* diplatinum silicide in No. 189, [1-100] axis strained by +3%, remaining dimensions unchanged: GGA-PBE electronic density of states near the Fermi level (within about 0.2 eV) 0.203 states/eV per atom
* AlGaO3 in R3c, +1.2% biaxial strain in the (0001) plane: GGA-PBE theoretical minimum direct band gap 3.422 eV; vs observed: AlGaO3 (alloy, R-3c): band gap = 6.45 eV (film, XPS energy-loss onset)
* Rb5Cl4I in No. 123, at p = 0.5 GPa: GGA-PBE theoretical band-gap energy 4.01 eV
* Ti2WGe6 (titanium tungsten germanide) in No. 21, biaxial ε∥ = +1.5%, (001) plane: r2SCAN+rVV10 electronic density of states near the Fermi level (within about 0.2 eV) 0.294 states/eV per atom
* Ga4NAs3 in Cmmm: MACE-MPA-0 (machine-learned potential) V/N 17.2 Å³/atom
* InScO3 (indium scandium oxide) in No. 194, biaxial ε∥ = -1%, (0001) plane: GGA-PBEsol theoretical minimum direct band gap 2.508 eV
* rock-salt indium arsenide: PET-MAD-S 1.6 (machine-learned potential) V/N 23.0 Å³/atom; vs observed: InAs (F-43m): volume = 27.79 Å³/atom (diffraction)
* TaWSi4 (tantalum tungsten silicide) in No. 65, -0.75% strain applied along the [001] axis: AM05 electronic density of states near the Fermi level (within about 0.2 eV) 0.237 states/eV per atom